Formula  Space group  System  experimental value  Functional  Remark  Result
VN  No. 109  electrons  -  HSE06 + SOC  -  thermopower at 300 K for a doping level of 1e+18 cm⁻³ -582 μV/K; thermopower at 300 K for a doping level of 1e+19 cm⁻³ -389 μV/K; thermopower at 300 K for a doping level of 1e+20 cm⁻³ -203 μV/K; thermopower at 300 K for a doping level of 1e+21 cm⁻³ -78 μV/K
BaZnMnTe3  No. 63  at 300 K  -  r²SCAN+rVV10  -  frequency at which the normalised accumulated lattice thermal conductivity reaches 50% 39 cm-1; frequency at which the normalised accumulated lattice thermal conductivity reaches 90% 88 cm-1
Ag2BeSnS4  No. 82  holes  -  r²SCAN + SOC  -  max. power factor/τ (T = 300 K) 31 ×10¹⁰ W/(m K² s); max. power factor/τ (T = 600 K) 47 ×10¹⁰ W/(m K² s); max. power factor/τ (T = 900 K) 51 ×10¹⁰ W/(m K² s)
tetragonal KSbF6  No. 132  electrons  -  HSE06 + SOC  -  thermopower at 600 K for a doping level of 1e+18 cm⁻³ -563 μV/K; thermopower at 600 K for a doping level of 1e+19 cm⁻³ -366 μV/K; thermopower at 600 K for a doping level of 1e+20 cm⁻³ -180 μV/K; thermopower at 600 K for a doping level of 1e+21 cm⁻³ -49 μV/K
Heusler Co2FeGa  -  at 300 K  -  r2SCAN meta-GGA  -  3rd-order/2nd-order force ratio in percent for thermal displacements with classical statistics 14; 4ph percentage of the scattering rate of heat-carrying modes 13; coherence contribution to lattice thermal conductivity in percent 1
SrFe(PO4)F2  No. 14  -  volume 12.12 Å³/atom (diffraction)  r²SCAN+U  -  volume 12.2 Å3/atom
ordered ZnGe0.5Si0.5P2  No. 82  at 300 K  -  r2SCAN meta-GGA  -  median free path of the heat carriers 640 nm; median vg of heat-carrying phonons 3.5 km/s; median relaxation time of heat-carrying phonons 150 ps
CdIn2Se4  I-42m  at 300 K  -  r²SCAN+rVV10  -  3rd-order/2nd-order force ratio in percent for thermal displacements with classical statistics 21; 4ph percentage of the scattering rate of heat-carrying modes 14; coherence contribution to lattice thermal conductivity in percent 2
antifluorite Mg2Pb  -  -  -  r2SCAN meta-GGA  -  electronic part of the relative permittivity (εel) 18.8; ionic contribution to the dielectric constant 6.77; index of refraction 4.34; double refraction 0.000; below-gap reflectance 0.391; clamped-ion polarisability 16.3 Å³ per formula unit
YSc3(BO3)4  No. 2  holes  -  r²SCAN + SOC  -  thermopower at 300 K for a doping level of 1e+18 cm⁻³ 718 μV/K; thermopower at 300 K for a doping level of 1e+19 cm⁻³ 521 μV/K; thermopower at 300 K for a doping level of 1e+20 cm⁻³ 328 μV/K; thermopower at 300 K for a doping level of 1e+21 cm⁻³ 156 μV/K
epsilon-HfH2  No. 139  -  -  PBEsol + SOC  -  critical temperature Tc (Coulomb pseudopotential μ* = 0.10) 0.00 K; critical temperature Tc (Coulomb pseudopotential μ* = 0.16) 0.00 K
Ba2MnUO6  No. 225  -  -  r²SCAN+U  has imaginary modes; without LO-TO splitting  highest-frequency Γ mode without LO–TO splitting 705 cm-1
Ag2Ni3F8  No. 12  -  -  r²SCAN+U  -  rms displacement of Ag along the a axis at 298 K 0.112 Å; rms vibrational amplitude of Ag in the b direction at 298 K 0.140 Å; rms thermal displacement of Ag atoms parallel to c at 298 K 0.134 Å; rms displacement of Ni along the a axis at 298 K 0.109 Å; rms vibrational amplitude of Ni in the b direction at 298 K 0.095 Å; rms thermal displacement of Ni atoms parallel to c at 298 K 0.093 Å
NiV2S4  C2/m  -  -  r2SCAN meta-GGA  -  ΔHf -1.02 eV per atom
double perovskite Ca2CoWO6  -  at 600 K  -  r²SCAN+U  -  median free path of the heat carriers 11 nm; median vg of heat-carrying phonons 3.1 km/s; median relaxation time of heat-carrying phonons 3.2 ps
MnTiTeO6  P-31c  -  -  r²SCAN+U  -  avg. on-site spring constant k of Mn 92 N/m; avg. on-site spring constant k of Ti 348 N/m; avg. on-site spring constant k of Te 735 N/m; avg. on-site spring constant k of O 230 N/m